DFT results

## 2H-molybdenum ditelluride (P63/mmc, no. 194), ultrathin sheet, 3 monolayers
LDA results
VBM depth below vacuum: 4.98 eV
observed: MoTe2 (P63/mmc): ionisation energy = 4.9 eV ((0001) face, photoemission)

## HfZrC2 (P4/mmm, no. 123), neutral zirconium-on-hafnium antisite defect, 32-atom supercell
r²SCAN results
average DOS within approximately ±0.4 eV of the Fermi level: 0.128 states/eV per atom

## BiSbSTe2 (R3m, no. 160), ultrathin sheet, 1-layer slab
PBE+D3(BJ) results
remark: doubtful
VBM depth below vacuum: 6.03 eV

## Ga4SbP3 (P-43m, no. 215)
PET-OMat-S (machine-learned potential) results
speed of sound (shear waves, polycrystal): 3.027 km s⁻¹
elastic Debye temperature θ_D: 351.2 K

## Nb2CP MAX phase
GGA-PBEsol results
average DOS within approximately ±0.4 eV of the Fermi level: 0.341 states/eV per atom

## La2Al2I (P63/mmc, no. 194), neutral lanthanum-site vacancy, 30-atom supercell, elemental reference states
GGA-PBE results
remark: doubtful: it includes the strain energy of another functional's geometry
E_f: 2.60 eV

## FeCoNi (I4mm), (100) surface, 4.9 Å film
revPBE results
average DOS within approximately ±0.2 eV of the Fermi level: 1.178 states/eV per atom
spin polarization ratio near the Fermi energy: -70.21 %
maximum atom-resolved spin moment: 2.904 μ_B

## W3Mo2 (I4/mmm, no. 139), tantalum substitutional on molybdenum, 1 out of 10
SevenNet-l3i5 (machine-learned potential) results
substitution energy E_sub: -0.34 eV

## WMoS2Se2 (Pm, no. 6), ultrathin sheet, 1-layer slab
HSE06@PBE results
remark: doubtful
E_vac − E_CBM: 3.84 eV

## ilmenite-type magnesium metagermanate(0001) (R-3, no. 148), slab thickness = 13.9 Å
GGA-PBEsol results
VBM depth below vacuum: 5.83 eV

## CdHgZn3S5(11-20) (R3m, no. 160), slab thickness = 7.8 Å
GGA-PBEsol results
VBM depth below vacuum: 5.97 eV

## In2AlGaP4 (Cm, no. 8)
GGA-PBE results
formation energy: -0.37 eV atom⁻¹

## TaS2 (R-3m)
SevenNet-0 (machine-learned potential) results
remark: doubtful: it includes the strain energy of another functional's geometry
formation energy: -1.02 eV atom⁻¹
observed: TaS2 (hexagonal): formation enthalpy = -354 kJ/mol (298 K)

## MgAu2SiS4 (Pmn21), sheet, 1 layer
HSE06@PBE results
remark: doubtful: the step to a band edge, which was taken from another method's bands, may not hold here
theoretical band gap: 2.75 eV

## Ga2Se3 (gallium(III) selenide) (R-3c, no. 167)
AM05 results
density of states at the Fermi level: 0.016 states/eV per atom

## CaGa2C2(110) (P2/m, no. 10), slab thickness = 7.7 Å
GGA-PBEsol results
remark: doubtful
average DOS within approximately ±0.2 eV of the Fermi level: 0.256 states/eV per atom

## Cs2RbSn3Br9 (P-3m1, no. 164)
revPBE results
direction-averaged hole mass m_h (harmonic mean): 0.074 m₀

## HfZrO3Te (Pmm2, no. 25), ultrathin sheet, 1-layer slab
PBE+D3(BJ) results
remark: doubtful
E_vac − E_CBM: 4.09 eV

## 1T-hafnium diselenide (P-3m1, no. 164), ultrathin sheet, 3 monolayers
rVV10 results
E_vac − E_CBM: 5.12 eV

## Zr4Ti4N5 (P-4m2), V substituting for Ti (site 1 of 2), 1 in 8
r²SCAN results
substitution energy E_sub: 0.71 eV

## GeSiCSn (R3m, no. 160), neutral tin-on-germanium antisite defect, -2% biaxial strain in the (0001) plane of the ordered structure, 28-atom supercell, referenced to the pure elements
GGA-PBE results
E_f: 1.11 eV

## Ba2SrHf3O9 (P2/m, no. 10), neutral hafnium-site vacancy (site 1 of 2), 30-atom supercell, elemental reference states
MACE-MPA-0 (machine-learned potential) results
E_f: 16.71 eV

## Ti3Co3SiGe2 (P-6, no. 174)
PW91 results
net spin moment: 0.02 Bohr magnetons per atom

## SiAl2(10-10) (P-3m1, no. 164), slab thickness = 22.2 Å
r²SCAN results
remark: doubtful: it includes the strain energy of another functional's geometry
specific surface energy: 0.89 J/m²

## Fe3Ni3Au2 (P2/m)
LDA results
average distance from Ni to its 12 nearest neighbors: 2.586 angstrom
average distance from Au to its 12 nearest neighbors: 2.584 angstrom

## LiPN2 (I-42d)
GGA-PBE results
cell length a: 4.555 angstrom
lattice parameter c: 7.305 angstrom
crystal density: 2.889 g/cm³
mean distance to the closest neighbouring atom: 1.762 angstrom
separation of the closest pair of atoms: 1.649 angstrom
observed: a = 4.575, c = 7.118 Å (quoted from Schnick and Luecke)

## Al3NP2 (P3m1), neutral Al vacancy (next to 3 N and 1 P), 24-atom cell
GGA-PBEsol results
remark: doubtful: the moment doesn't fit the electron count, so bands are partly filled on this k-mesh
M_tot per cell: 1.726 μ_B
maximum atom-resolved spin moment: 0.285 μ_B

## InGaAl2O6 (Cm, no. 8)
MACE-MPA-0+D3(BJ) (machine-learned potential) results
formation energy: -2.53 eV atom⁻¹

## AlN (aluminum nitride) (F-43m, no. 216), (110) slab, slab thickness = 9.3 Å
GGA-PBE results
specific surface energy: 2.22 J/m²

## rock-salt zirconium carbide(001), slab thickness = 11.8 Å
GGA-PBE results
average DOS within approximately ±0.2 eV of the Fermi level: 0.166 states/eV per atom

## HfZrO4 (P21/m)
PBE0@PBE results
theoretical band gap: 6.95 eV

## B3SbAs2(010) (Imm2, no. 44), slab thickness = 20.9 Å
SCAN results
E_vac − E_CBM: 4.68 eV